Simulation summary

We ran MACE-MPA-0 (machine-learned potential) on Ti2NiSi6 in Immm and found that its enthalpy of formation is -0.29 eV per atom.
We ran r2SCAN on ordered Cd$_{0.5}$Zn$_{0.5}$O in R3m and found that its enthalpy of formation is -1.34 eV per atom.
As measured, NbN (ε, hexagonal, P63/mmc) has a formation enthalpy of -234 kJ/mol, or -1.21 eV/atom. We ran LDA on δ′-NbN in P63/mmc (started as P63/mmc) (remark: doubtful: it includes the strain energy of another functional's geometry) and found that its enthalpy of formation is -1.75 eV per atom.
When Sc$_2$GaAlO$_6$ in P$\bar{6}$m2 is calculated with PW91 (remark: doubtful: it includes the strain energy of another functional's geometry), the enthalpy of formation is -2.99 eV per atom.
We ran PBEsol on SnSi7C8 in Pm and found that its enthalpy of formation is -0.08 eV per atom.
We ran PBEsol on Ce$_2$BaSnO$_6$ in R3 and found that its enthalpy of formation is -2.80 eV per atom.
We ran PET-OMat-S (machine-learned potential) on yttrium palladium borocarbide (YPd$_2$B$_2$C) in I4/mmm and found that its enthalpy of formation is -0.53 eV per atom.
We ran PBE on PZT 50/50 (Pb$_2$ZrTiO$_6$) in P4/mmm (remark: doubtful: it includes the strain energy of another functional's geometry) and found that its enthalpy of formation is -2.35 eV per atom.
We ran PBE on Be3ZnO4 in I-42m and found that its enthalpy of formation is -2.32 eV per atom.
We ran PET-MAD-S 1.6 (machine-learned potential) on Pb2SSe in P3m1 and found that its enthalpy of formation is -0.56 eV per atom.
We ran TPSS on MoCrO$_6$ in Amm2 (remark: doubtful: it includes the strain energy of another functional's geometry) and found that its enthalpy of formation is -1.61 eV per atom.
Experimentally, KNbO3 (Amm2) has a formation enthalpy of -1336 kJ/mol, or -2.769 eV/atom (orthorhombic perovskite, powder, 298 K, oxide melt solution calorimetry with thermochemical cycle). When potassium niobium oxide (KNbO$_3$) in Amm2 is calculated with MACE-MPA-0 (machine-learned potential), the enthalpy of formation is -2.60 eV per atom.
When CdCuS2 in P3m1 is calculated with PBEsol, the enthalpy of formation is -0.34 eV per atom.
We ran MACE-MPA-0 (machine-learned potential) on SnZn$_4$O$_5$ in Imm2 and found that its enthalpy of formation is -1.41 eV per atom.
When CdZn$_3$Ni$_8$O$_{16}$ in P$\bar{4}$m2 is calculated with PBE+U, the enthalpy of formation is -1.20 eV per atom.
When In$_4$B$_3$P$_7$ in R3m is calculated with PET-MAD-S 1.6 (machine-learned potential), the enthalpy of formation is 0.02 eV per atom.
We ran r²SCAN+rVV10 on BiSbTe$_3$ in Pmc2$_1$ (remark: doubtful: it includes the strain energy of another functional's geometry) and found that its enthalpy of formation is -0.14 eV per atom.
We ran PBE on BaSrZr$_2$O$_6$ in P4/mmm and found that its enthalpy of formation is -3.28 eV per atom.
When SbB5N6 in P3m1 is calculated with MACE-MPA-0 (machine-learned potential), the enthalpy of formation is -0.61 eV per atom.
When BiSbSe$_3$ in C2 is calculated with PBEsol+D3(BJ), the enthalpy of formation is -0.24 eV per atom.
When Mo$_6$PtAl in Pm$\bar{3}$ is calculated with PBE, the enthalpy of formation is -0.19 eV per atom.
We ran PET-MAD-S 1.6+D3(BJ) (machine-learned potential) on YSc$_2$InN$_4$ in P2/m and found that its enthalpy of formation is -1.65 eV per atom.
When CdAl2SiO6 in P-3m1 is calculated with MACE-MPA-0+D3(BJ) (machine-learned potential), the enthalpy of formation is -2.41 eV per atom.
We ran PET-MAD-S 1.6 (machine-learned potential) on LiZnPTe$_4$ in I$\bar{4}$ and found that its enthalpy of formation is -0.33 eV per atom.